Computed values

When the NaCuSe (100) surface in P4/nmm, #129 (6.0-Å-thick slab) is calculated with PBEsol, the ionization potential is 3.52 eV.
When the ZrTiGe2Si2 (100) surface in C2, #5 (4.4-Å-thick slab) is calculated with PBEsol, the ionization potential is 4.30 eV.
We ran PBE on the (001) surface of LiNiO2 in I41/amd (6.3 Å film) and found that its surface energy is 1.19 J/m2.
We ran HSEsol on the zircon-type BiVO4 (110) surface (10.3-Å-thick slab) and found that its theoretical smallest direct gap is 3.784 eV.
We ran LDA on the HfZr2N3 (010) surface in Immm, #71 (6.8-Å-thick slab) and found that its density of states within about 0.2 eV of the Fermi level is 0.342 states/eV per atom.
When a free-standing 2D crystal of PdTaNbS6 is calculated with LDA, the work function is 5.81 eV.
When a S-for-Cl substitution (S_Cl) in ScCl3 in R-3, #148 (+1.5% biaxial strain in the (0001) plane, 1/24 doping) is calculated with PBE+D3(BJ), the net spin moment of the cell is 1 μB and the largest spin moment on one atom is 0.590 μB.
We ran PBEsol on Sn substituting for Al (site 2 of 2) in InGaAl2O6 in R3 (1 in 8) and found that its theoretical widest gap near the Fermi level is 2.574 eV and its theoretical gap between filled and empty levels is 0.000 eV.
When a neutral N vacancy in ZrN in P63/mmc (36-atom cell) is calculated with LDA, the density of states within about 0.4 eV of the Fermi level is 0.299 states/eV per atom.
We ran r2SCAN on B4As2BiSb in P-42m (remark: doubtful: it includes the strain energy of another functional's geometry) and found that its energy of mixing from B2AsSb and B2AsBi in the P-4m2 structure is 3.352 meV/atom.
We ran LDA on HfZr7C2N6 in Pm, #6 (remark: doubtful: it includes the strain energy of another functional's geometry) and found that its energy of mixing from Hf4CN3 and Zr4CN3 in the R-3m structure is 2.873 meV/atom.
When the AuCuSn2 (10-10) surface in P-3m1, #164 (3.7-Å-thick slab) is calculated with PET-OMAD-S (machine-learned potential), the surface energy is 0.66 J/m2.
When a neutral Al vacancy (next to 9 Al and 5 Ru) in Ru2Al3 in I4/mmm (45-atom cell, Ru-rich) is calculated with LAK (remark: doubtful: it includes the strain energy of another functional's geometry), the formation energy is 1.63 eV.
When the rutile GeO2 (001) surface in P4_2/mnm, #136 (5.8-Å-thick slab) is calculated with HSE06@PBE, the electron affinity is 5.52 eV.
We ran PBEsol on TiNbC2 in R-3m, #166 and found that its density of states within about 0.2 eV of the Fermi level is 0.314 states/eV per atom and its mean Fermi velocity is 6.223 10⁵ m/s.
We ran PBEsol0 on Pb4Hf2Sb2O13 in Imm2 and found that its theoretical band gap is 3.11 eV.
When the (110) surface of AlSb (F-43m) is measured, the ionisation energy is 5.22 eV ((110) face). When the AlSb (110) surface (13.1-Å-thick slab) is calculated with HSE06@PBE, the ionization potential is 5.15 eV.
When a sheet of CoSnCl6 in R3 (2 layers) is calculated with LDA, the work function is 6.44 eV.
When Ni6Cd2HgPb3 in P-6m2, #187 is calculated with PET-OMat-S (machine-learned potential), the volume is 18.2 Å³/atom.
When a Cu-for-Mn substitution (Cu_Mn) in cubic perovskite KMnF3 in Pm-3m, #221 (doped with 25% copper) is calculated with LDA+U (remark: not the ground state), the theoretical widest gap near the Fermi level is 2.393 eV and the theoretical gap between filled and empty levels is 0.000 eV.
Experiment gives Sn0.25Ge0.75S (Pnma) a band gap of 1.4 eV (nanostructure, diffuse reflectance). When a neutral Sn antisite on the Ge site (Sn_Ge) (site 3 of 3) in ordered Sn0.25Ge0.75S in Pm, #6 (32-atom supercell) is calculated with HSE06@PBE, the theoretical widest gap near the Fermi level is 1.305 eV and the theoretical gap between filled and empty levels is 1.305 eV.
When a Mn-for-Ni substitution (Mn_Ni) in RuNiAl2 in Fm-3m, #225 (1 out of 8) is calculated with MS2 (remark: doubtful: it includes the strain energy of another functional's geometry), the substitution energy is 0.60 eV.
When a free-standing 2D crystal of GeSb2Se2Te2 in R3m, #160 (1-layer-thick film) is calculated with PET-OMAD-S (machine-learned potential) (remark: doubtful: it includes the strain energy of another functional's geometry), the formation energy is 0.01 eV/atom.
We ran PBE+D3 on the (010) surface of AgInSn in Amm2 (8.7 Å film) (remark: doubtful: it includes the strain energy of another functional's geometry) and found that its surface energy is 0.77 J/m2.
When MoSi7C8 in R3m, #160 is calculated with GFN1-xTB (tight binding), the density of states within about 0.4 eV of the Fermi level is 0.129 states/eV per atom.
When a neutral vacancy on the W sublattice (V_W) in WN in P-3m1, #164 (36-atom supercell) is calculated with PBE, the density of states within about 0.4 eV of the Fermi level is 0.409 states/eV per atom.
We ran PBE on ordered Sn0.75Si0.25O2 in P2/m, #10 and found that its elastic Debye temperature is 577.0 K.
When the (010) surface of CoAgSn2 in Pmn21 (6.9 Å film) is calculated with r2SCAN, the work function is 4.55 eV.
We ran MACE-MPA-0 (machine-learned potential) on Ba2BiSbO4Cl2 in Amm2, #38 and found that its volume is 22.7 Å³/atom.
We ran PBEsol on ordered Mo0.5W0.5O3 in Amm2, #38 and found that its mean distance from Mo to its 6 nearest neighbours is 1.931 Å.
When an In-for-Sn substitution (In_Sn) in ZrSnSe4 in P-3m1, #164 (1 out of 4) is calculated with r2SCAN (remark: doubtful: the moment doesn't fit the electron count, so bands are partly filled on this k-mesh), the net spin moment of the cell is 0.847 μB and the largest spin moment on one atom is 0.096 μB.
We ran PBE+D3 on an I-for-Se substitution (I_Se) (next to 1 Cu and 3 In) in CuInSe2 in R3m, #160 (doped with 12.5% iodine) and found that its density of states within about 0.4 eV of the Fermi level is 0.277 states/eV per atom.